Computed values

- CaN$_{2}$Zr (space group R$\bar{3}$m): r2SCAN r2SCAN full-QHA average linear CTE at 300 K 10.1 10⁻⁶/K, magnitude of negative relative to positive mode contributions to the thermal expansion coefficient at 300 K (r2SCAN) 0.0 %
- bismuth triborate (space group C2): r2SCAN+rVV10 r2SCAN full-QHA average linear CTE at 300 K 13.7 10⁻⁶/K, degree of cancellation of the positive thermal expansivity contribution by negative-γ phonon modes at T = 300 K (r2SCAN meta-GGA) 4 %; vs experiment: linear thermal expansion coefficient 50.4 10⁻⁶/K (along b, 298.15 to 572.65 K, principal coefficient α2)
- BaCu$_{2}$Se$_{4}$Ti (space group P2/c): r2SCAN r2SCAN full-QHA average linear CTE at 300 K 17.4 10⁻⁶/K, degree of cancellation of the positive thermal expansivity contribution by negative-γ phonon modes at T = 300 K (r2SCAN meta-GGA) 0.0 %
- InLi$_{2}$Nd (space group Fm$\bar{3}$m): r2SCAN r2SCAN full-QHA average linear CTE at 300 K 21.8 10⁻⁶/K, degree of cancellation of the positive thermal expansivity contribution by negative-γ phonon modes at T = 300 K (r2SCAN meta-GGA) 0.0 %
- CsVN2 (space group Fd-3m): r2SCAN+rVV10 r2SCAN full-QHA average linear CTE at 300 K 1.5 10⁻⁶/K, degree of cancellation of the positive thermal expansivity contribution by negative-γ phonon modes at T = 300 K (r2SCAN meta-GGA) 67 %